Computed values

According to r2SCAN meta-GGA, ZrRuP (Pnma) (axes b < a < c) has a lattice parameter a of 6.449 angstrom, a b-axis lattice constant of 3.880 angstrom and a lattice parameter c of 7.318 angstrom. Experiment gives it a = 6.401, b = 3.868, c = 7.32 Å (on the paper's own axes).

At the r2SCAN+rVV10 level, monoclinic (P21/c) ZrO2 with Gd on 6.25% of the cation sites and compensating vacancies on 1.56% of the O sites (clamped to the polar phase's (111) plane at +3% biaxial strain, in its own lowest orientation, one quasi-random Zr30Gd2O63 cell) (remark: not checked against measurements) shows a mean strain-clamped static permittivity, electronic plus ionic of 21.1, a static κ normal to the film at fixed strain, with the long axis about 55° and the 2-fold axis about 55° off the film normal and the normal in the obtuse angle of 21.1, a mean electronic dielectric constant of 4.92, a smallest principal component of the clamped static dielectric tensor of 17.8, an intermediate principal static dielectric constant at constant strain of 22.1 and a highest principal component of the static clamped-strain permittivity of 23.5.

According to r2SCAN with semicore states, an O atom (bonded to 4 Ga at 1.89 to 2.07 Å) in InGaZnO<sub>4</sub> in a low-density amorphous state at 5.53 g/cm³ (defect-free, melt-quenched sample 7) (remark: such values missed their lab check; a learned potential made the glass) has a nuclear quadrupole coupling constant C_Q of ¹⁷O of -2.25 MHz.

At the ωB97M-V//ωB97X-D3(BJ) level, dissociative electron attachment to gas-phase CF<sub>3</sub>CH<sub>2</sub>CF<sub>3</sub> yielding CF<sub>3</sub>CH<sub>2</sub>CF<sub>2</sub>⁻ + F (parent molecule: 1,1,1,3,3,3-hexafluoropropane) (remark: not checked against measurements) shows a 0 K thermochemical threshold energy of 3.99 eV.